Simulation summary

| Formula | Space group | System | experiment | Theory | Remark | Result |
|---|---|---|---|---|---|---|
| Cu2ThSi2 | I4/mmm | neutral copper interstitial, 25-atom simulation cell, with respect to the elemental phases | - | r2SCAN+D3(BJ) | - | defect formation energy 3.4 eV |
| WMoTi2Ge4Si4 | C2 | - | - | r2SCAN+rVV10 | doubtful: it includes the strain energy of another functional's geometry | energy of mixing from TiMoGe2Si2 and TiWGe2Si2 in the C2 structure -0.204 meV/atom |
| 1T-TiSe2 | P-3m1 | two-dimensional crystal, 3L | - | r2SCAN+D3(BJ)-ATM | - | density of states within about 0.2 eV of the Fermi level 0.176 states/eV per atom |
| Li4NH | - | film, in (001) orientation,, thickness ≈ 10 Å | - | DFT (PBEsol) | - | electron affinity 1.4 eV |
| GaInO3(0001) slab | R-3 | film thickness 9.4 Å | - | DFT (PBEsol) | - | electron affinity 4.6 eV |
| 6H-ZnS | P63mc | - | band gap = 3.84 eV (6H) | HSE06@PBE | - | computed band gap 3.6 eV |
| BiSbSe2Te | C2/m | - | - | PBE+D3(BJ) | doubtful: the gap is so narrow that the bands may be inverted | mean electron mass 0.11 electron masses |
| MnInPCl | R3m | two-dimensional crystal, 1-layer slab | - | rev-vdW-DF2 | - | density of states within about 0.2 eV of the Fermi level 0.604 states/eV per atom; spin polarisation near the Fermi level -50.00 %; largest spin moment on one atom 2.742 μB |
| B1 NaH(001) slab | - | film thickness 16.8 Å | - | r2SCAN meta-GGA | - | electron affinity 0.6 eV |
| BiNaAsBr | R3m | neutral bromine vacancy, 28-atom simulation cell | - | r2SCAN+D3(BJ) | - | net spin moment of the cell 0.995 μB; largest spin moment on one atom 0.076 μB |
| YAuS2(11-20) slab | P3m1 | film thickness 6.6 Å | - | DFT (PBE) | - | ionization potential 3.9 eV |
| CoFe3(010) slab | Immm | film thickness 4.0 Å | - | PET-OMat-S (machine-learned potential) | - | surface energy 2.4 J/m² |
| BiSeCl(010) slab | Pnma | film thickness 6.2 Å | - | PBEsol+D3(BJ) | doubtful: it includes the strain energy of another functional's geometry | surface energy 0.6 J/m² |
| BN | P-6m2 | two-dimensional crystal, 4L | BN (cubic, F-43m): electron affinity = -0.3 eV | PBE0@PBE | doubtful | electron affinity 0.6 eV |
| MoTiTa2S8 | Pmm2 | neutral antisite molybdenum on the tantalum sublattice (site 2 of 2), 24-atom simulation cell | - | DFT-LDA | - | density of states within about 0.4 eV of the Fermi level 0.599 states/eV per atom |
| ordered Cd0.5Zn0.5Te | I-42d | - | - | DFT (PBEsol) | - | volume 31 Å³ per atom |
| V2Ti8C3N3 | P3m1 | - | - | GFN1-xTB (tight binding) | - | volume 11 Å³ per atom |
| FeTi | - | film, in (110) orientation,, approximately 8 Å thick, with Os on the outermost Fe sites | - | DFT-LDA | - | computed band gap 0.0 eV |
| InAl2N3 | P3m1 | (11-20) surface, 4.9 Å film | - | PET-OMat-S+D3(BJ) (machine-learned potential) | - | surface energy 2.1 J/m² |
| CsRb3Br2I2 | I4mm | - | - | revPBE | - | mean electron mass 0.34 electron masses |
| Hf2ZrC2N | P3m1 | neutral Zr vacancy, under +2.4% of biaxial strain in the (0001) plane, 24-atom cell | - | DFT (PBEsol) | - | density of states within about 0.4 eV of the Fermi level 0.244 states/eV per atom |
| ZnCdSSe(010) slab | Pmc21 | film thickness 21.1 Å | Cd0.5Zn0.5S0.5Se0.5 (wurtzite, P63mc): band gap = 2.45 eV (film, 300 K, optical transmission) | HSE06@PBE | - | computed band gap 2.1 eV |
| CuIr2(101) slab | I4/mcm | film thickness 5.3 Å | - | DFT (PBEsol) | - | density of states within about 0.2 eV of the Fermi level 1.226 states/eV per atom |
| MoTa(010) slab | Cmmm | film thickness 7.0 Å | - | DFT (PBEsol) | - | work function 4.8 eV |